Simulation summary

Compound, Symmetry, Theory, Electron band mass [m0], experimental value
Sn2Nb2O7, Fd-3m, r2SCAN, 1.11, -
Ge2HI, P3m1, r2SCAN+rVV10, 0.06, -
KMn2AsSe, I4mm, r2SCAN+rVV10, 1.41, -
Ag2FeGaTe4, P-4m2, r2SCAN+rVV10, 1.27, -
CuScTe2, P63mc, r2SCAN, 0.78, -
AgRhS2, R-3m, r2SCAN, 0.32, -
Zr2N2ICl, R3m, r2SCAN+rVV10, 0.83, -
WSe2, P-6m2, r2SCAN+D4, 0.64, -
lead titanate, Amm2, r2SCAN, 1.04, -
magnesium selenide, P63/mmc, r2SCAN, 0.36, -
Mn2Ga2O7, Fd-3m, r2SCAN+U, 0.39, -
calcium gallate, Fd-3m, r2SCAN, 0.32, -
LuSI, Pmmn, r2SCAN, 1.15, -
silver antimony selenide, C2/c, r2SCAN, 0.62, -
Li5CuI6, P31m, r2SCAN+D4, 0.37, -
Hg3AsSe4Br, P63mc, r2SCAN+rVV10, 0.23, -
KGe2I5, I4/mcm, r2SCAN+rVV10, 0.27, -
CdIn2Se4, P-42m, r2SCAN+rVV10, 0.16, "electron mass = 0.15 m_e (α, 300 K, thermoelectric power)"
indium selenoiodide, R3m, r2SCAN, 0.18, -
InSnSbO6, Cm, r2SCAN, 0.27, -
zinc phosphorus trisulfide, C2/m, r2SCAN, 0.35, -
bismuth chloride, Cmcm, r2SCAN, 0.57, -
zinc tin nitride, Pmc21, r2SCAN, 0.08, -
LuHgSeI, Cmcm, r2SCAN+D4, 0.72, -
Be4TeO7, F-43m, r2SCAN, 0.35, -
tetragonal TlSe, I4/mcm, r2SCAN, 0.25, electron mass = 0.3 m_e (conductivity and Hall effect)
scandium oxyiodide, P4/nmm, r2SCAN, 2.21, -
CaCd2P2, P-3m1, r2SCAN, 0.18, -
SrZrN2, R-3m, r2SCAN+rVV10, 0.29, -
Li2GaBO4, I-4, r2SCAN, 0.56, -
NbS3-I, P-1, r2SCAN+rVV10, 0.61, -
Ag4P2S7, C2/c, r2SCAN, 0.39, -